Compound & Space group & System & Functional & Remark & Result & lab value \\
\hline
tetragonal AlScBi$_{2}$O$_{6}$ & No. 123 & - & DFT-r2SCAN & - & V/N 12 A^3/atom & - \\
anti-K2NiF4-type Sr$_{4}$Sb$_{2}$O & - & sheared by +4.5% between the [100] and [001] axes & DFT-PBEsol & without LO-TO splitting & highest Γ-point phonon frequency 302 cm^-1 & - \\
cotunnite HfO2 & Pnma & - & rSCAN & - & V/N 10 A^3/atom & HfO2 (P21/c): volume 11.53 Å³/atom (diffraction) \\
vanadium(IV) telluride & - & 2D form, at the lattice parameters of MoTe$_{2}$ & DFT-PBE & - & highest spin moment of any atom 1.361 μ_B & - \\
Sn3Ge3N8 & R3 & - & PET-OMAD-S (machine-learned potential) & - & shear modulus (VRH average) 51.96 GPa; VRH Young's modulus 137.4 GPa; elastic stiffness constant C$_{11}$ 205.0 GPa; elastic stiffness constant C$_{12}$ 81.42 GPa; elastic stiffness constant C$_{13}$ 78.58 GPa; elastic stiffness constant C$_{33}$ 281.5 GPa & - \\
14H-carborundum & - & +2% equibiaxial strain in (0001) & DFT-PBE & - & lattice strain Δd/d$_{0}$ of the (0001) planes -0.387 % & - \\
SrPbSn2O6 & I4mm & - & optB88-vdW & - & effective mass of electrons 0.19 m_0 & - \\
monoclinic Ga$_{3}$InO$_{6}$ & No. 8 & -2% equibiaxial strain in (010) & B3LYP & - & calculated minimum direct band gap 3.827 eV & In0.5Ga1.5O3 (alloy, monoclinic beta-Ga2O3 type (dominant), C2/m): band gap 4.55 eV (film) \\
tetragonal SnAlMn$_{6}$C$_{2}$ & No. 123 & - & rSCAN & - & magnetic moment per atom 1.6 μ_B/atom & - \\
In2Ge2O7 & Fd-3m & - & DFT-PBEsol & - & effective mass of electrons 0.16 m_0 & - \\
anatase-type ZrO2 & I41/amd & - & DFT-PBEsol & - & lowest zone-centre optic mode frequency (negative when imaginary) 121.8 cm^-1; mean high-frequency relative permittivity 4.476; n$_{∞}$ (orientational average) 2.116; linear birefringence (e-ray index minus o-ray index) -0.048 & ZrO2 (phase not stated): electronic permittivity 4.84, refractive index 2.2 (average index), size of the birefringence 0.07 \\
monoclinic Cd$_{5}$PbS$_{2}$Se$_{4}$ & No. 8 & uniaxial strain ε = -1.5% along [010] & GLLB-SC & - & effective mass of electrons 0.22 m_0 & - \\